Cr2S4Ti(001) [C2/m], 5.3 Å thick | r²SCAN+rVV10 | calculated Eg: 0.00 eV
HfN3NbZr(010) [Imm2], 6.7 Å thick | GGA-PBEsol | calculated Eg: 0.00 eV
wurtzite zinc monoxide(10-10) [P63mc], 5.6 Å thick | HSE06@PBE | calculated Eg: 3.00 eV; vs expt.: bulk ZnO (wurtzite, P63mc): band gap 3.44 eV (single crystal, 10 K, photoluminescence)
AlAsInP [R3m] | HSE06@PBE | calculated Eg: 1.76 eV
BiSb3Se3Te3 [Cm], sheet, layer number N = 1 | r²SCAN | calculated Eg: 1.02 eV
Cd2Mg2Se3Te(11-20) [P3m1], 11.0 Å thick | RPBE | calculated Eg: 1.97 eV
Mo2Na3O6W(100) [C2/m], 10.1 Å thick | r²SCAN+D3(BJ)-ATM | calculated Eg: 0.00 eV
Pt3S2Se4(010) [C2/m], 22.2 Å thick | GGA-PBE | calculated Eg: 0.00 eV
Al5In2GaAs8 [I-4m2] | GGA-PBE | calculated Eg: 1.00 eV
MgZnSSe [P3m1], (11-20) surface, 10.1 Å film | PBEsol+D3(BJ) | calculated Eg: 2.36 eV
AgAl6 [R-3] | GGA-PBE | calculated Eg: 0.00 eV
Si2TiZr [P21/m] | BLYP | calculated Eg: 0.00 eV
Mo3NaSe3(0001) [P63/m], 4.5 Å thick | PW91 | calculated Eg: 0.00 eV
TaTe2 (tantalum(IV) telluride) [R-3m] | GGA-PBE | calculated Eg: 0.00 eV; vs expt.: TaTe2 (C2/m): band gap 0 eV (metallic, no gap)
BaSrZr2O6 [Cmmm] | r²SCAN | calculated Eg: 3.74 eV
Al3In2N6Sc [Cm] | SCAN | calculated Eg: 2.03 eV